DFT results

Within HSE06@PBE, the (010) face of BaCa₂F₆ [Immm] (thickness t = 11.7 Å) is found to have an IP of 8.90 eV. Within HSE06@PBE, the (110) face of LiAlF₄ [P-43m] (thickness t = 8.8 Å) is found to have an IP of 11.49 eV. The (111) face of Si (12.6 Å thick hydrogen-passivated film) was studied in PBE, where its IP equals 4.78 eV. The (110) surface of alpha-Sn [Fd-3m] (4.7 Å film, hydrogen-capped) was studied in rVV10, where its IP equals 5.03 eV. A nanosheet of Ge₄H was studied in LDA, where its IP equals 4.55 eV. Within PBE0@PBE, the (110) face of ordered Ge₀.₅Si₀.₅O₂ [I4₁md] (thickness t = 8.6 Å) is found to have an IP of 10.23 eV. Measurements on CeO2 (Fm-3m) find an ionisation energy of 7.7 eV (film, (111) face, photoelectron spectroscopy). Within PBEsol, the (001) face of CeO₂ [I4₁/amd] (thickness t = 5.9 Å) is found to have an IP of 4.88 eV. Within PBE, the (110) face of ordered Rb₀.₅Na₀.₅Cl₀.₅I₀.₅ [P4mm] (thickness t = 12.9 Å) is found to have an IP of 5.74 eV. When MoS2 (2H monolayer, P63/mmc) is measured, the ionisation energy is 6.02 eV (monolayer, UPS). A nanosheet of 3R-MoS₂ [R3m] (5L) was studied in HSE06 (remark: doubtful), where its IP equals 5.35 eV. The (001) face of HT-clinoenstatite MgSiO₃ (thickness t = 7.4 Å) was studied in PBE+D3, where its IP equals 5.74 eV. Within HSE06@PBE, a nanosheet of ordered InSe₀.₅S₀.₅ [P3m1] (number of layers: 1) (remark: doubtful) is found to have an IP of 6.78 eV. In the lab, Cs2SnI6 (Fm-3m) shows an ionisation energy of 5.92 eV (approximate value, X-ray photoelectron spectroscopy). Within PBE0@PBE, the (111) surface of Cs2SnI6 [Fm-3m] (20.9 Å film) is found to have an IP of 6.79 eV. Within PBE+D3(BJ), the (100) face of Mg₂ZnO₃ [C2/m] (thickness t = 6.4 Å) is found to have an IP of 5.31 eV. The (001) face of rock-salt MgSe [Fm-3m] (thickness t = 8.2 Å) was studied in revPBE, where its IP equals 5.31 eV. Within WC, the (11-20) face of Sn₂GeSeTe₂ [P3m1] (thickness t = 8.5 Å) is found to have an IP of 4.61 eV. The (110) face of Ga₃AsSb₂ [Cmc2₁] (thickness t = 12.4 Å) was studied in PBEsol, where its IP equals 4.71 eV.